DFT results

Compound & Symmetry & System & observed & Functional & Remark & Result \\
\hline
CdI2-type HfS$_2$ & - & - & a = 3.635, c = 5.837 Å (octahedral coordination), density 6.03 g/cm³ & PBE+D3(BJ) & - & unit cell dimension a 3.606 angstrom; c-axis lattice parameter 5.767 angstrom; volumetric mass density 6.203 g/cm^3; nearest-neighbor distance averaged over all atoms 2.541 angstrom; minimum first-shell coordination distance d$_{min}$ of Hf 2.541 angstrom; first-shell Hf bond distance (max.) 2.541 angstrom \\
K$_2$SeOF$_4$ & Cmcm, #63 & - & - & CHGNet 0.3.0 (machine-learned potential) & - & V/N 17.1 Å³ per atom \\
Hg$_3$Se$_2$Te & P3m1, #156 & - & - & r2SCAN meta-GGA & - & calculated bandgap 0.00 eV \\
SbSBr & Pnma, #62 & (100) biaxial strain, ε = +1.2% & unstrained SbSBr (Pnma): volume 26.01 Å³/atom (diffraction) & PBE+D3(BJ) & - & V/N 26.5 Å³ per atom \\
spinel LiTi$_2$O$_4$ & Fd$\bar{3}$m, #227 & - & a = 8.405 Å (spinel, 300 K) & DFT (PBEsol) & - & unit cell dimension a 8.358 angstrom; volumetric mass density 3.792 g/cm^3; nearest-neighbor distance averaged over all atoms 1.988 angstrom; minimum first-shell coordination distance d$_{min}$ of Li 1.986 angstrom; first-shell Li bond distance (max.) 1.986 angstrom \\
C49 HfGe$_2$ & - & shear strain of +4.5% between the [010] and [001] directions & - & PW91 & - & mean density of states in a window of roughly ±0.2 eV centred on E$_F$ 0.243 states/eV per atom \\
ordered TaW0.5Mo0.5P2 & #25 & -0.5% uniaxial strain along [100] & - & r2SCAN meta-GGA & - & mean density of states in a window of roughly ±0.2 eV centred on E$_F$ 0.428 states/eV per atom; E(ε) − E(0) 0.297 meV/atom; uniaxial tensile stress (negative in compression) -1.255 GPa \\
hetaerolite (ZnMn$_2$O$_4$) & - & uniaxial strain ∥ [001]: +1.2% & ZnMn2O4 (spinel, I41/amd): band gap 1.7 eV (p-type) & DFT (PBE) & not the ground state & calculated bandgap 0.43 eV \\
MgTa2O6 & P42/mnm & +0.8% uniaxial strain along [001] & MgTa2O6 (P42/mnm): optical gap 4.28 eV (at an unstated temperature, from the absorption edge in transmission, on a single crystal) & HSE06@PBE & - & calculated bandgap 4.76 eV \\
w-BN & P6$_3$mc, #186 & - & - & DFT-LDA & - & total-energy difference E − E_P63/mmc -48.09 meV/atom \\
Mg$_6$SeTe$_5$ & P3m1, #156 & shear strain of +5.4% between the [1$\bar{1}$00] and [0001] directions & - & DFT (PBE) & - & calculated min. direct gap 1.959 eV \\
TaWTe$_4$ & - & freestanding sheet & - & LDA+SOC & - & calculated bandgap 0.00 eV \\
TiPtSSe$_3$ & P3m1, #156 & - & - & rev-vdW-DF2 & - & mean density of states in a window of roughly ±0.2 eV centred on E$_F$ 0.266 states/eV per atom \\
4H-ZnS & - & - & band gap 3.85 eV (4H) & GW (G₀W₀@PBE) & - & calculated min. direct gap 3.379 eV \\
rhombohedral Sb & R$\bar{3}$m, #166 & (0001) biaxial strain, ε = -1% & - & SevenNet-0 (machine-learned potential) & - & lowest Γ-point phonon frequency excluding acoustic modes (imaginary reported as negative) 101.0 1/cm \\
ordered Sc$_{0.5}$Al$_{0.5}$N & P3m1, #156 & uniaxial strain ∥ [11$\bar{2}$0]: -3.6% & - & DFT (PBEsol) & - & V/N 12.1 Å³ per atom \\
NbMoN2 & Imm2 & +1.5% biaxial strain in the (001) plane & - & MACE-MPA-0 (machine-learned potential) & - & V/N 10.6 Å³ per atom \\
MoReS4 & - & sheet & - & WC & - & mean density of states in a window of roughly ±0.2 eV centred on E$_F$ 0.552 states/eV per atom \\
ScMn$_5$Sn$_2$C$_2$ & I4/mmm, #139 & (110) biaxial strain, ε = +0.75% & - & DFT (PBE) & - & net spin moment 1.54 μ_B/atom \\
TiMoN & R3m, #160 & lattice parameters set to TiMoC values & - & DFT (PBE) & - & nearest-neighbor distance averaged over all atoms 2.107 angstrom; mean N-site bond distance (CN = 6) 2.114 angstrom \\
TiNbRh$_4$ & F$\bar{4}$3m, #216 & - & - & DFT-LDA & doubtful: it includes the strain energy of another functional's geometry & formation energy per atom -0.25 eV atom⁻¹ \\
Na$_2$TaNbO$_6$ & Fm$\bar{3}$m, #225 & uniaxial strain ∥ [110]: -1% & - & HSE06@PBE & - & calculated min. direct gap 3.783 eV \\
Cd$_2$ZnSe$_3$ & P3m1, #156 & (11$\bar{2}$0) biaxial strain, ε = +1.5% & - & DFT (PBEsol) & - & orientationally averaged effective hole mass (harmonic average) 0.164 m_0; E(ε) − E(0) 2.806 meV/atom; direction-averaged in-plane stress σ$_{ip}$ (positive for tension) 1.261 GPa \\
NaTi$_2$V$_3$O$_8$ & Cm, #8 & - & - & PBE+U & - & unit cell dimension a 10.71 angstrom; cell parameter along the b axis 6.042 angstrom; c-axis lattice parameter 6.207 angstrom; ∠(a, c) of the conventional cell 125.0 ° \\
BaTe$_3$ & P$\bar{4}$2$_1$m, #113 & - & a = 7.915, c = 4.43 Å & DFT (PBEsol) & - & unit cell dimension a 7.920 angstrom; c-axis lattice parameter 4.254 angstrom; volumetric mass density 6.475 g/cm^3; nearest-neighbor distance averaged over all atoms 3.131 angstrom \\
tetragonal perovskite SrSnO$_3$ & - & - & - & PBE+D3 & doubtful: it includes the strain energy of another functional's geometry & total-energy difference E − E_Pm$\bar{3}$m -47.08 meV/atom \\
Zr$_3$C$_2$ & P6$_3$/mmc, #194 & at 2 GPa & - & DFT-LDA & - & V/N 14.9 Å³ per atom \\
GeSi2O6 & C2 & -2% biaxial strain in the (001) plane & - & DFT (PBE) & - & unit cell dimension a 8.631 angstrom; cell parameter along the b axis 4.905 angstrom; c-axis lattice parameter 5.617 angstrom; volumetric mass density 3.139 g/cm^3; nearest-neighbor distance averaged over all atoms 1.644 angstrom; minimum first-shell coordination distance d$_{min}$ of Ge 1.751 angstrom \\
SnSiO4 & P21 & +0.5% biaxial strain in the (010) plane & - & DFT (PBEsol) & - & calculated bandgap 2.41 eV \\
NaScZn4P4 & P2/m & - & - & r2SCAN meta-GGA & - & formation energy per atom -0.66 eV atom⁻¹ \\
CuZnO$_2$ & P3m1, #156 & - & - & r2SCAN meta-GGA & doubtful: it includes the strain energy of another functional's geometry & formation energy per atom -1.06 eV atom⁻¹ \\
Li$_2$HfWO$_6$ & C2, #5 & - & - & DFT (PBE) & - & lowest Γ-point phonon frequency excluding acoustic modes (imaginary reported as negative) 76.29 1/cm \\